First-principles data

Formula & Space group & measured & Theory & Result \\
\hline
CoGe2 & Cmmm & CoGe2 (face-centered orthorhombic): density 7.5 g/cm³ & DFT (LDA) & volumetric mass density 8.132 g/cm3; mean NN distance 2.487 Å; unit cell dimension a 3.797 Å; lattice parameter b 13.26 Å; lattice parameter c 3.314 Å; mean radius of the first coordination shell around the germanium site 2.801 Å \\
AuAsO2 & R-3m & - & DFT-PBEsol & volumetric mass density 8.867 g/cm3; mean NN distance 2.073 Å; unit cell dimension a 3.235 Å; lattice parameter c 18.84 Å; average nearest-neighbor distance at the 6-coordinate As site 2.167 Å \\
rock-salt LuN & - & density 11.59 g/cm³ (cubic, theoretical density), a = 4.756 Å (rock salt) & DFT-PBE & volumetric mass density 11.69 g/cm3; mean NN distance 2.376 Å; unit cell dimension a 4.752 Å; average nearest-neighbor distance at the 6-coordinate N site 2.376 Å \\
Sb4N5 & I4/m & - & DFT-PBEsol & volumetric mass density 6.903 g/cm3; unit cell dimension a 7.627 Å; lattice parameter c 4.608 Å; average nearest-neighbor distance at the 6-coordinate Sb site 2.348 Å \\